RhSb3 in Im-3
functional: hybrid DFT (HSE06)
formation energy from the elements: -0.55 eV/atom
measured: formation enthalpy -135.2 kJ/mol (powder, high-temperature direct synthesis calorimetry)

C15 lanthanum dialuminide
functional: HSE06+D3
formation energy from the elements: -0.60 eV/atom
measured: formation enthalpy -36 kcal/mol (298 K)

body-centered cubic rubidium
functional: BLYP
atomic volume: 95.0 Å³/atom
measured: volume 88.14 Å³/atom (77 K, diffraction)

Cs2CuNbSe4 in Fddd
functional: HSEsol
theoretical min. direct gap: 2.93 eV

Cs2SnI6 in Fm-3m
functional: r²SCAN, corrected for spin-orbit coupling
formation energy from the elements: -1.07 eV/atom

AlTi4N3 in P63/mmc
functional: optB86b-vdW
formation energy from the elements: -1.64 eV/atom

thallium arsenic selenide in R3m, cell and ions relaxed in r2SCAN+rVV10
functional: G0W0 and the Wannier-Mott model, for the lowest exciton, which may be dark or indirect
remark: with the binding by the Wannier–Mott model
theoretical optical band gap energy: 1.32 eV
measured: band gap 1.3 eV

rock-salt lithium bromide
functional: HSEsol
C33: 51.8 GPa
C44: 21.0 GPa
C66: 21.0 GPa
measured: C44 19.3 GPa (295 K)

FeV2O4 in Fd-3m
functional: DFT (PBE)
B0: 183 GPa

calcite-type magnesium carbonate
functional: vdW-DF3-opt2
atomic volume: 9.3 Å³/atom
measured: volume 9.31 Å³/atom (297 K, diffraction)

chalcopyrite AGSe
functional: DFT-LDA
atomic volume: 23.5 Å³/atom
measured: volume 24.42 Å³/atom (diffraction)

orthoferrite ytterbium ferrite
functional: HSEsol
theoretical min. direct gap: 3.54 eV
measured: optical gap 2.1 eV (orthorhombic)

NaBaP3O9 in P212121
functional: HSEsol
lattice parameter a: 5.778 angstrom
unit cell dimension b: 11.024 angstrom
c-axis length: 12.249 angstrom
measured: a = 5.785, b = 11.055, c = 12.278 Å (diffraction, on the paper's own axes)

V2CAs MAX phase
functional: DFT-LDA
formation energy from the elements: -0.65 eV/atom

ilmenite nickel(II) titanate, based on the r²SCAN + U crystal structure
functional: r²SCAN0
theoretical bandgap: 5.55 eV

Tl2TeI6 in P21/c
functional: DFT (PBE)
theoretical min. direct gap: 1.78 eV
measured: optical gap 1.47 eV (optical)

TlAgSe2 in P-31m
functional: MS2
formation energy from the elements: 0.13 eV/atom

olivine-type Cd2GeO4 in Pnma
functional: PBE0
formation energy from the elements: -1.43 eV/atom

Hf2Au in I4/mmm
functional: rVV10
lattice parameter a: 3.263 angstrom
c-axis length: 11.790 angstrom
measured: a = 3.231, c = 11.606 Å (C11b)

L12 PdCu3 in Pm-3m
functional: vdW-DF3-opt2
formation energy from the elements: -0.10 eV/atom

FeB-type manganese monoboride
functional: optB88-vdW
atomic volume: 8.4 Å³/atom
measured: volume 8.59 Å³/atom (300 K, diffraction)

orthorhombic Ba2SiO4 in Pnma
functional: MS2
lattice parameter a: 7.502 angstrom
unit cell dimension b: 5.783 angstrom
c-axis length: 10.249 angstrom
measured: a = 7.513, b = 5.772, c = 10.225 Å (diffraction, on the paper's own axes)

HoN in Fm-3m, on the r2SCAN structure
functional: LC-ωPBE
remark: 4f levels left out
theoretical bandgap: 5.49 eV
measured: HoN (Fm-3m): smallest direct gap 1.48 eV (film, optical spectroscopy)

Ba2BiInS5 in Cmc21
functional: MS2
lattice parameter a: 4.176 angstrom
unit cell dimension b: 18.445 angstrom
c-axis length: 12.820 angstrom
measured: a = 4.253, b = 18.252, c = 12.685 Å (293 K, diffraction, on the paper's own axes)

CsCl-type thallium(I) bromide
functional: DFT (r2SCAN)
Poisson's ratio of a randomly oriented polycrystal: 0.318
C11: 42.4 GPa
C33: 42.4 GPa
measured: Poisson's ratio 0.33, C11 37.8 GPa (cubic, single crystal, 293 K)

goslarite (ZnSO4·7H2O)
functional: B3LYP
polycrystalline shear modulus G: 11.6 GPa
aggregate Young's modulus: 29.8 GPa
Poisson's ratio of a randomly oriented polycrystal: 0.291
C11: 37.6 GPa
C12: 18.4 GPa
C13: 16.9 GPa

C15 TaV2 in Fd-3m
functional: DFT (PBEsol)
formation energy from the elements: -0.11 eV/atom

CuSe3Br in Pmna
functional: rVV10
B0: 24 GPa

Zn2Te3O8 in C2/c
functional: B3LYP
remark: it relaxed far from the starting structure
electronic part of the relative permittivity (εel): 3.48

Heusler Pd2MnSn
functional: PBE+D3
μ_spin(Mn): 3.89 μ_B
measured: ordered moment 4.23 μB (for Mn, magnetic and neutron diffraction study)

YNiSi3 in Cmmm
functional: hybrid DFT (HSE06)
formation energy from the elements: -0.73 eV/atom

szomolnokite (FeSO4·H2O)
functional: revTPSS
B0: 45 GPa
measured: bulk modulus 45 GPa (high-pressure diffraction)